Compound	Symmetry	Case	Method	Remark	Result	measured
Mg<sub>2</sub>GeS<sub>4</sub>	Fd-3m	-	r2SCAN meta-GGA	doubtful	hole mass (harmonic mean over directions) 0.412 m_e	-
In<sub>2</sub>Al<sub>5</sub>As<sub>4</sub>P<sub>3</sub>	R3m	+0.5% equibiaxial strain in (0001)	HSE06 hybrid DFT	-	calculated smallest direct gap 1.936 eV	-
Pt<sub>3</sub>Ag	P-6m2	-	r2SCAN meta-GGA	-	resistivity times mean free path, ρλ (in the basal plane) 4.880 10⁻¹⁶ Ω m²; resistivity times mean free path, ρλ (along c) 13.78 10⁻¹⁶ Ω m²	-
InY<sub>2</sub>Ag	P4/mmm	-	HSE06 hybrid DFT	-	bulk modulus 65 GPa	-
ZrCoGa<sub>5</sub>	P4/mmm	-	r2SCAN meta-GGA	-	density of states within about 0.2 eV of the Fermi level 0.344 states/eV per atom	-
Cd<sub>3</sub>SeTe<sub>2</sub>	Imm2	-	PET-OMAD-S+D3(BJ) (machine-learned potential)	-	mean lattice thermal conductivity at 300 K 3.648 W/(m K); mean lattice thermal conductivity at 300 K with a single isotope of each element 3.689 W/(m K)	-
MnCoP<sub>4</sub>	P2/m	-	r2SCAN meta-GGA	-	energy of formation -0.46 eV per atom	-
HfZr<sub>2</sub>S<sub>2</sub>Se<sub>2</sub>Te<sub>2</sub>	Cm	+1.2% equibiaxial strain in (001)	HSE06+D3(BJ)	-	calculated band gap 0.00 eV	-
ZrSiC2	P3m1	-	SOGGA11	-	energy of formation -0.21 eV per atom	-
T′-phase lanthanum copper oxide	-	-	AM05	-	density of states within about 0.2 eV of the Fermi level 0.122 states/eV per atom	-
ZnSbS<sub>3</sub>	C2/m	-	r2SCAN+D3(BJ)	-	density 4.069 g/cm³; mean distance to the nearest neighbour 2.367 Å; lattice constant a 6.316 Å; lattice constant b 12.51 Å; lattice constant c 6.021 Å; β of the conventional cell 103.5 °	-
Ba5Au2O8	I4/mmm	-	r2SCAN meta-GGA	-	hole mass (harmonic mean over directions) 1.936 m_e	-
CsRbAl<sub>2</sub>S<sub>4</sub>	C2	-2% uniaxial strain parallel to [010]	r2SCAN meta-GGA	-	lowest optical phonon at the zone centre (negative if imaginary) 34.69 cm⁻¹; mean electronic relative permittivity 3.260; long-wavelength refractive index (mean over directions) 1.806	-
alpha-oxygen	-	at 3 gigapascals	r2SCAN+SOC	-	largest spin moment on one atom 0.834 μB; largest orbital moment on one atom, in size 0.001 μB	-
Ag2CuAsTe4	I-4	+2% biaxial strain in the (110) plane	DFT-LDA	-	calculated band gap 0.00 eV	-
AlGa<sub>2</sub>P<sub>2</sub>Sb	Cm	-2% equibiaxial strain in (100)	AM05	-	volume 22.2 Å³ per atom	-
Y<sub>3</sub>CuSnS<sub>7</sub>	P6<sub>3</sub>	+3% equibiaxial strain in (0001)	r2SCAN meta-GGA	-	strain normal to the (0001) plane -3.970 %	-
Ag<sub>6</sub>TaNbS<sub>8</sub>	P-4m2	-	r2SCAN-L	-	energy of formation -0.56 eV per atom	-
Pb5SSe3Te	I4mm	-	rVV10	doubtful: it includes the strain energy of another functional's geometry	energy of formation -0.55 eV per atom	-
In3Al2As2P3	Imm2	-	WC	doubtful: it includes the strain energy of another functional's geometry	energy of formation -0.32 eV per atom	-
ZrCuAg<sub>2</sub>	I-4m2	-	r2SCAN meta-GGA	-	density of states within about 0.2 eV of the Fermi level 0.759 states/eV per atom; mean Fermi velocity 4.128 10⁵ m/s; Drude plasma energy (mean over directions) 4.795 eV; Drude plasma energy (in the basal plane) 4.776 eV; Drude plasma energy (along c) 4.833 eV; resistivity times mean free path, ρλ (mean over directions) 10.21 10⁻¹⁶ Ω m²	-
wurtzite gallium(III) antimonide	-	-	r2SCAN meta-GGA	doubtful	mean lattice thermal conductivity at 300 K 30.01 W/(m K); lattice thermal conductivity along the c axis at 300 K 27.51 W/(m K); mean lattice thermal conductivity at 300 K with a single isotope of each element 30.65 W/(m K)	GaSb (F-43m): thermal conductivity = 40 W/(m K) (300 K); GaSb (zincblende, F-43m): thermal conductivity = 0.35 W/(cm K) (300 K)
Mg<sub>2</sub>Zn<sub>3</sub>O<sub>5</sub>	I4/mmm	-	r2SCAN meta-GGA	-	calculated band gap 2.30 eV	Zn0.6Mg0.4O (alloy, wurtzite, P63mc): optical gap = 4.35 eV (film, 298 K, direct-gap plot, excitonic edge, barrier layer, optical transmittance)
Y<sub>2</sub>La<sub>2</sub>O	P4/mmm	at the lattice parameters of Y<sub>2</sub>Sc<sub>2</sub>O	DFT (PBEsol)	-	density of states within about 0.2 eV of the Fermi level 0.920 states/eV per atom; Drude plasma energy (mean over directions) 4.551 eV; Drude plasma energy (in the basal plane) 4.427 eV; Drude plasma energy (along c) 4.787 eV; resistivity times mean free path, ρλ (mean over directions) 11.07 10⁻¹⁶ Ω m²; resistivity times mean free path, ρλ (in the basal plane) 11.87 10⁻¹⁶ Ω m²	-
Y<sub>2</sub>NbVO<sub>8</sub>	I-4m2	-	PET-MAD-S 1.6 (machine-learned potential)	-	volume 13.9 Å³ per atom	-
Ga<sub>6</sub>N<sub>3</sub>PAs<sub>2</sub>	P31m	-	PET-OMAD-S (machine-learned potential)	-	shear modulus (Hill average) 42.75 GPa; Young's modulus (Hill average) 112.0 GPa; elastic constant C11 147.9 GPa; elastic constant C12 73.21 GPa; elastic constant C13 57.09 GPa; elastic constant C33 220.9 GPa	-
Mg<sub>2</sub>Cd<sub>3</sub>S<sub>5</sub>	R3m	-	DFT (PBEsol)	without LO-TO splitting	top optical phonon 384 cm⁻¹	-
Ag<sub>2</sub>CdSiS<sub>4</sub>	Pmn2<sub>1</sub>	+1.6% equibiaxial strain in (010), other strain components zero	r2SCAN meta-GGA	without LO-TO splitting	top optical phonon 505 cm⁻¹	-
YLuCo2C2	Fmmm	-	rev-vdW-DF2	-	net moment 0.12 μB per atom	-
RbBaSrO<sub>6</sub>I	R3	-	HSE06 hybrid DFT	-	calculated smallest direct gap 3.870 eV	-
TiNiPd<sub>2</sub>	P4/mmm	-	r2SCAN+rVV10	-	energy of formation -0.56 eV per atom	-
Cs<sub>2</sub>Bi<sub>2</sub>O<sub>5</sub>	P1	-0.75% uniaxial strain parallel to [100]	HSEsol	-	calculated band gap 2.37 eV	-